DFT results

| compound | symmetry | case | method | result | expt. |
|---|---|---|---|---|---|
| monoclinic YSc2In3N6(100) slab | C2/m | 20.9-Å-thick slab | PBEsol | surface energy 1.20 J/m² | - |
| BiSbSe2Te | - | neutral Bi on the Sb site in a sheet, 20-atom simulation cell | LDA | electron affinity 4.90 eV | - |
| AlCu2GaO4 | P-3m1 | neutral Ga vacancy, 32-atom cell | HSE03 | calculated widest gap near the Fermi level 1.680 eV; calculated gap between filled and empty levels 0.000 eV; net spin moment of the cell 3 μB; largest spin moment on one atom 0.250 μB | undoped CuAl0.5Ga0.5O2 (alloy, R-3m): band gap = 2.84 eV (optical absorption) |
| tetragonal LiTiO2 | I41/amd | - | r2SCAN | density of states within about 0.2 eV of the Fermi level 0.289 states/eV per atom | - |
| fcc Co | - | substitutional Ni impurity, on 1 of 27 sublattice sites | PBE | density of states within about 0.4 eV of the Fermi level 1.112 states/eV per atom; spin polarisation near the Fermi level -65.84 %; net spin moment of the cell 43.13 μB; largest spin moment on one atom 1.648 μB | - |
| tetragonal InAlN2(110) slab | I-42d | 6.6-Å-thick slab | PW91 | ionization potential 5.29 eV | - |
| HfZrN2Cl2 | C2/m | sheet, 2 layers | PBE+D3(BJ) | mean electron effective mass 0.61 electron masses | - |
| hexagonal FeCo3(11-20) slab | P-6m2 | 4.9-Å-thick slab | EAM (force field) | surface energy 2.16 J/m² | - |